Calculated properties

We ran MS-PBEl on tetragonal HgTe (P4₂/mnm) and found that its atomic volume is 37.3 A^3/atom. As measured, HgTe (F-43m) has a volume of 34.01 Å³/atom (diffraction).
When the (111) face of cubic Sc₂Ni₆B (Fm-3m) (thickness t = 4.3 Å) is calculated with PBEsol, the WF is 4.35 eV.
When tetragonal LaNiAgSi₂ (P4/nmm) is calculated with PET-OMat-S (machine-learned potential), the Voigt–Reuss–Hill shear modulus is 60.66 GPa, the polycrystalline Young's modulus (Hill) is 153.0 GPa, the single-crystal elastic constant C11 is 181.2 GPa, the single-crystal elastic constant C12 is 59.35 GPa, the single-crystal elastic constant C13 is 76.10 GPa and the single-crystal elastic constant C33 is 175.6 GPa.
When CoRh7Al8 (I4/mmm) (close pair) is calculated with PBEsol, the electronic density of states near the Fermi level (within about 0.4 eV) is 0.352 states/eV per atom and the pairwise interaction energy ΔE_int (positive = repulsive) is -0.046 eV.
We ran PBEsol on monoclinic BaI₂O₆ (C2/c) and found that its calculated largest Eg near the Fermi energy is 3.426 eV and its calculated gap between the highest occupied and lowest unoccupied levels is 3.426 eV.
We ran N12 on a tellurium substitutional on arsenic (Te_As) in monoclinic Cs₂In₂As₂O (C2/m) (on 1 of 8 sublattice sites) and found that its calculated largest Eg near the Fermi energy is 0.743 eV and its calculated gap between the highest occupied and lowest unoccupied levels is 0.000 eV.
We ran optB88-vdW on the (101) face of tetragonal HfTaC₂ (P4/nmm) (thickness t = 9.0 Å) (remark: doubtful: it includes the strain energy of another functional's geometry) and found that its surface formation energy is 3.98 J/m².
When a (110) film of MnPt₂Al (~12 Å thick, outermost Al replaced by In) is calculated with BEEF-vdW, the net spin moment is 1.07 μB per atom.
When HfZrW2C4 (C2/m) is calculated with PBEsol, the atomic volume is 11.2 A^3/atom.
When a neutral platinum antisite on the lanthanum site (Pt_La) (next to 3 Pt) in tetragonal La₈IrPt₅ (I-4) (relative to the pure elements, supercell of 28 atoms) is calculated with PET-OMAD-S (machine-learned potential), the E_f is 0.61 eV.
When tetragonal Mn₂In₃ (P4/m) is calculated with r2SCAN (remark: not the ground state), the electronic density of states near the Fermi level (within about 0.4 eV) is 0.510 states/eV per atom, the degree of spin polarisation around EF is -28.75 % and the largest local spin magnetic moment μ_spin is 4.204 μ_B.
When trigonal Pb₂CdS₃ (P-3m1) is calculated with r²SCAN+rVV10, the calculated largest Eg near the Fermi energy is 0.971 eV and the calculated gap between the highest occupied and lowest unoccupied levels is 0.971 eV.